DFT results

Formula	Symmetry	Case	lab value	Method	Result
AlPtCo2	Pmmm	-	-	DFT (PBEsol)	unit-cell parameter a 2.655 angstrom; lattice parameter b 3.596 angstrom; c 5.131 angstrom; calculated density 11.52 g/cm^3; avg. NN distance rNN 2.506 angstrom; minimum atomic pair distance r_min 2.454 angstrom
Ta2Ag	Cmmm	-	-	r2SCAN meta-GGA	unit-cell parameter a 4.398 angstrom; lattice parameter b 10.67 angstrom; c 4.506 angstrom
GaAl2P3	P3m1	-	-	DFT-LDA	unit-cell parameter a 3.833 angstrom; c 9.388 angstrom; calculated density 3.011 g/cm^3; avg. NN distance rNN 2.345 angstrom; minimum atomic pair distance r_min 2.340 angstrom
InP	P4/nmm	-	InP (zincblende, F-43m): density = 4810 kg/m³ (298 K)	PBE+D3(BJ)	unit-cell parameter a 4.510 angstrom; c 4.177 angstrom; calculated density 5.699 g/cm^3; avg. NN distance rNN 2.678 angstrom; mean interlayer spacing ⟨d⟩ 4.177 angstrom
NbLi4KO5	P-1	-	a = 8.169, b = 5.922, c = 5.897 Å (single crystal, X-ray diffraction, on the paper's own axes)	DFT-LDA	unit-cell parameter a 5.683 angstrom; lattice parameter b 5.784 angstrom; c 8.019 angstrom; calculated density 3.531 g/cm^3; avg. NN distance rNN 1.949 angstrom; mean bond length at the Nb site for 5-fold coordination 1.949 angstrom
In2Ga3AlSb6	P3m1	S substituting for Sb (site 6 of 6), 1 in 18	-	r2SCAN meta-GGA	unit-cell parameter a 4.455 angstrom; c 21.56 angstrom; average bond length at the dopant site (4 nearest neighbors) 2.583 angstrom; lattice volume change on a per-atom basis -0.479 %
Ru4Ge3Si	R3	Bi_Si, 1 in 4	-	r2SCAN meta-GGA	unit-cell parameter a 6.895 angstrom; c 8.429 angstrom; average bond length at the dopant site (4 nearest neighbors) 2.633 angstrom; lattice volume change on a per-atom basis 3.228 %
Sn2CdAu	P-3m1	-	-	DFT (PBEsol)	unit-cell parameter a 4.488 angstrom; c 5.603 angstrom
cubic ScN	-	O_N, 1 in 16	-	DFT (PBEsol)	unit-cell parameter a 4.460 angstrom; average bond length at the dopant site (6 nearest neighbors) 2.264 angstrom; lattice volume change on a per-atom basis -0.364 %
Sn2S3Se	P3m1	-	-	r2SCAN+D3(BJ)	unit-cell parameter a 3.700 angstrom; c 24.07 angstrom
beta-Ga2Se3	-	-	a = 6.66 Å (diffraction structure determination, on the paper's own axes)	r2SCAN meta-GGA	unit-cell parameter a 6.719 angstrom; lattice parameter b 11.81 angstrom; c 6.690 angstrom
trirutile-type Ta2MgO6	-	Zr_Ta, 25% Zr	-	DFT (PBEsol)	unit-cell parameter a 4.758 angstrom; c 9.300 angstrom; average bond length at the dopant site (6 nearest neighbors) 2.086 angstrom; lattice volume change on a per-atom basis 2.560 %
C	C2/m	-	-	rev-vdW-DF2	unit-cell parameter a 4.271 angstrom; lattice parameter b 2.466 angstrom; c 6.931 angstrom
ZrHfBa2O6	P4/mmm	-	-	DFT (PBE)	unit-cell parameter a 5.967 angstrom; c 4.219 angstrom; calculated density 7.080 g/cm^3; avg. NN distance rNN 2.283 angstrom; mean bond length at the O site for 2-fold coordination 2.109 angstrom
SiGe	Cm	-	-	DFT (PBEsol)	unit-cell parameter a 13.03 angstrom; lattice parameter b 3.930 angstrom; c 6.805 angstrom
Ga4TeSeS2	P3m1	-	-	PBE+D3(BJ)	unit-cell parameter a 3.775 angstrom; c 15.86 angstrom
Al6Cu2Ru	P-3m1	Pd_Ru, 1 in 4	-	DFT (PBE)	unit-cell parameter a 4.085 angstrom; c 10.29 angstrom; average bond length at the dopant site (8 nearest neighbors) 2.588 angstrom; lattice volume change on a per-atom basis 0.170 %
GaAs	Cmc2_1	Ge_As, under +1% of biaxial strain in the (10-10) plane, 1 in 16	-	DFT (PBEsol)	unit-cell parameter a 4.028 angstrom; lattice parameter b 6.844 angstrom; c 6.640 angstrom; average bond length at the dopant site (4 nearest neighbors) 2.422 angstrom; lattice volume change on a per-atom basis -0.363 %
Al2Th	Fd-3m	-	-	r2SCAN meta-GGA	unit-cell parameter a 8.036 angstrom
MoFePSb	Pm	W_Mo (site 2 of 2), 12.5% W	-	DFT (PBE)	unit-cell parameter a 6.071 angstrom; lattice parameter b 3.313 angstrom; c 6.261 angstrom; average bond length at the dopant site (9 nearest neighbors) 2.699 angstrom; lattice volume change on a per-atom basis 0.056 %
MgHg2Te3	P3m1	-	-	DFT (PBEsol)	unit-cell parameter a 4.603 angstrom; c 11.18 angstrom
TiNbRu4Al2	R-3m	-	-	DFT (PBEsol)	unit-cell parameter a 4.297 angstrom; c 21.05 angstrom; calculated density 8.869 g/cm^3; avg. NN distance rNN 2.611 angstrom; minimum atomic pair distance r_min 2.595 angstrom
NbWS2Se2	P3m1	P_Se (next to 3 Nb), 1 in 8	-	PBE+D3(BJ)	unit-cell parameter a 3.281 angstrom; c 12.27 angstrom; average bond length at the dopant site (3 nearest neighbors) 2.465 angstrom; lattice volume change on a per-atom basis -0.979 %
NbVCN	P3m1	Pb_Nb, 25% Pb	-	DFT (PBE)	unit-cell parameter a 2.991 angstrom; c 5.411 angstrom; average bond length at the dopant site (6 nearest neighbors) 2.368 angstrom; lattice volume change on a per-atom basis 5.558 %
GaAlAs2	P3m1	-	-	r2SCAN meta-GGA	unit-cell parameter a 4.000 angstrom; c 19.76 angstrom
NbHfC2	R-3m	-	-	DFT (PBEsol)	unit-cell parameter a 3.195 angstrom; c 15.71 angstrom; calculated density 10.59 g/cm^3; avg. NN distance rNN 2.249 angstrom; minimum atomic pair distance r_min 2.236 angstrom
Ga2CO	P3m1	-	-	DFT (PBE)	unit-cell parameter a 3.338 angstrom; c 5.318 angstrom; calculated density 5.420 g/cm^3; avg. NN distance rNN 1.990 angstrom; minimum atomic pair distance r_min 1.956 angstrom
PdNiSi	P31m	Sb substituting for Si (next to 6 Ni and 3 Pd), 1 in 9	-	r2SCAN meta-GGA	unit-cell parameter a 6.126 angstrom; c 3.565 angstrom; average bond length at the dopant site (9 nearest neighbors) 2.503 angstrom; lattice volume change on a per-atom basis 3.319 %
SnHfO4	Cmmm	-	-	DFT-LDA	unit-cell parameter a 6.722 angstrom; lattice parameter b 6.773 angstrom; c 3.176 angstrom; calculated density 8.298 g/cm^3; avg. NN distance rNN 2.058 angstrom; mean bond length at the Sn site for 6-fold coordination 2.062 angstrom
La3Si2	P4/mbm	-	a = 7.87, c = 4.5 Å	r2SCAN meta-GGA	unit-cell parameter a 7.937 angstrom; c 4.482 angstrom
GaAlNP	R3m	-	-	DFT (PBEsol)	unit-cell parameter a 3.428 angstrom; c 17.87 angstrom
Al	Fm-3m	-	a = 4.049 Å (cubic, 300 K)	r2SCAN meta-GGA	unit-cell parameter a 3.989 angstrom